Task: estimate the DFT-r2SCAN result for SrYGaTe4 in P-1.
Answer: formation energy per atom -1.3 eV/atom

Task: estimate the DFT-PBEsol result for SrCeBiAuO6 in Pm.
Answer: D$_{calc}$ 8.30 g/cm^3 and signed distance to the hull of all other phases (positive above) 67 meV per atom

Q: What does r²SCAN+rVV10 give for CrVTe4 in P21/m?
A: The net magnetic moment μ is 0.0 μB/atom.

Q: What does DFT-r2SCAN give for SiTeI$_2$ in #33?
A: The formation energy per atom is -0.3 eV/atom.

Task: estimate the DFT-r2SCAN result for the (100) surface of CaCeEuYBi2Au2O12 in P1.
Answer: surface energy per unit area 0.8 J/m^2

Task: estimate the AFQMC on cohesion (with the RPA's size correction) result for Mo$_2$MgCaN$_4$ in #164.
Answer: AFQMC cohesive energy 5.53 eV/atom and correlation share of E$_{coh}$ 67 %

Task: estimate the DFT-r2SCAN result for PtPrSi in #187 (without spin polarization).
Answer: cell volume per atom 22 Å³ per atom

Task: estimate the PBE0 result for beta-HfB$_2$O$_5$.
Answer: theoretical E$_g$^dir 7.20 eV, theoretical band-gap energy (incl. SOC) 7.07 eV, D$_{calc}$ 6.87 g/cm^3 and signed distance to the hull of all other phases (positive above) -21 meV per atom

Q: What does DFT-r2SCAN give for AlFe$_2$Y$_2$ in #71?
A: The D$_{calc}$ is 5.24 g/cm^3, the signed distance to the hull of all other phases (positive above) is 109 meV per atom, the E$_{coh}$ per atom is 4.33 eV/atom and the N(E$_F$) is 0.68 per eV per atom.

Task: estimate the r²SCAN+DMFT at 600 K with a fixed double counting, paramagnetic result for Co$_3$Ge in #194 (double counting: fixed, bands: r2scan, kelvin: 600).
Answer: DMFT gap in the paramagnetic phase 0.0 eV, largest long-lived local moment along one axis in paramagnetic DMFT 0.34 Bohr magnetons and maximum DMFT instantaneous local moment √⟨m_z²⟩ 1.46 Bohr magnetons

Task: estimate the DFT-r2SCAN result for Fe$_2$Ba$_2$O$_5$ in #40.
Answer: B$_0$ 98 GPa

Task: estimate the DFT-r2SCAN result for ZrZn$_3$O$_5$ in #7 (without spin polarization).
Answer: formation energy per atom -2.3 eV/atom

As measured, Na2BeO2 (P21) has a volume of 11.89 Å³/atom (diffraction).
Q: What does DFT-r2SCAN give for Na2BeO2 in C2/m?
A: The cell volume per atom is 13 Å³ per atom.

Task: estimate the DFT-r2SCAN result for Sn$_3$InAuCs$_4$ in #9.
Answer: formation energy per atom -0.4 eV/atom

When Ge3N4 (Fd-3m) is measured, the bulk modulus is 322 GPa (laser ultrasonics).
Q: What does DFT-r2SCAN give for Ge3N4 in I-42m?
A: The B$_0$ is 161 GPa.

Task: estimate the r²SCAN+U result for WIn$_3$O$_6$ in #146.
Answer: cell volume per atom 13 Å³ per atom